Compound & Space group & Theory & Remark & Result & expt. \\
\hline
tarapacaite (potassium chromate(VI)) & - & revPBE & it relaxed far from the starting structure & clamped-ion dielectric permittivity ε(∞) 2.43 & - \\
C14 HfMn$_{2}$ & - & BEEF-vdW & - & volume per atom 14.5 A^3/atom & volume = 14.79 Å³/atom (diffraction) \\
S3 Sn1 Zr1 & Pnma & DFT-PBE & - & calculated E$_{g}$ 1.06 eV & band gap = 1.16 eV (powder, optical measurement) \\
HgCr$_{2}$S$_{4}$ (mercury chromium sulfide) & Fd$\bar{3}$m & DFT-HSE06 & - & calculated E$_{g}$ 1.00 eV & optical gap = 1.4 eV (optical absorption edge) \\